Crystal & Space group & Case & Functional & Result & experiment \\
\hline
3R-silver indium oxide & - & -1.2% uniaxial strain along [1-100] & hybrid DFT (HSE06) & lattice constant a 3.269 Å; lattice constant c 18.93 Å; mass density 7.184 g/cm^3; average nearest-neighbor distance 2.104 Å; shortest In–neighbor distance in the first coordination shell 2.167 Å; distance from In to its farthest first-shell neighbor 2.182 Å & unstrained AgInO2 (3-layer polytype, R-3m): a = 3.276, c = 18.875 Å (powder X-ray diffraction) \\
beta-MoB & Cmcm & - & DFT (r2SCAN) & lattice constant a 3.147 Å; lattice constant b 8.493 Å; lattice constant c 3.083 Å; mass density 8.606 g/cm^3; average nearest-neighbor distance 2.081 Å & a = 3.142, b = 8.496, c = 3.072 Å (on the paper's own axes), density 8.4 g/cm³ (β) \\
In$_{5}$P$_{4}$Sb & R3m, No. 160 & - & DFT (r2SCAN) & lattice constant a 4.263 Å; lattice constant c 52.44 Å; mass density 4.947 g/cm^3; average nearest-neighbor distance 2.580 Å & - \\
calcium bismuth oxide (CaBi$_{2}$O$_{4}$) & C2/m, No. 12 & - & DFT (r2SCAN) & lattice constant a 11.24 Å; lattice constant b 3.519 Å; lattice constant c 6.653 Å; mass density 7.148 g/cm^3; average nearest-neighbor distance 2.187 Å; interaxial angle β in the conventional cell 112.8 degrees & - \\
potassium cadmium indium selenide (KCd$_{2}$InSe$_{4}$) & I-42m, No. 121 & - & DFT (r2SCAN) & lattice constant a 6.900 Å; lattice constant c 10.36 Å; mass density 4.679 g/cm^3; average nearest-neighbor distance 2.678 Å; avg. distance from Se to its 3 NNs 2.660 Å & - \\
Ag$_{3}$Al$_{5}$ intermetallic & Cmm2, No. 35 & - & DFT (r2SCAN) & lattice constant a 5.779 Å; lattice constant b 7.988 Å; lattice constant c 5.687 Å; mass density 5.801 g/cm^3; average nearest-neighbor distance 2.787 Å & - \\
InGa2As2Sb & Cm & - & DFT (r2SCAN) & lattice constant a 13.94 Å; lattice constant b 4.217 Å; lattice constant c 5.984 Å; mass density 5.483 g/cm^3; average nearest-neighbor distance 2.517 Å; avg. distance from As to its 4 NNs 2.540 Å & - \\
Hf3ZrSe8 & P-3m1 & at 1 GPa & r2SCAN+rVV10 & lattice constant a 3.743 Å; lattice constant c 24.31 Å; mass density 7.083 g/cm^3; average nearest-neighbor distance 2.667 Å; shortest Hf–neighbor distance in the first coordination shell 2.663 Å; distance from Hf to its farthest first-shell neighbor 2.664 Å & - \\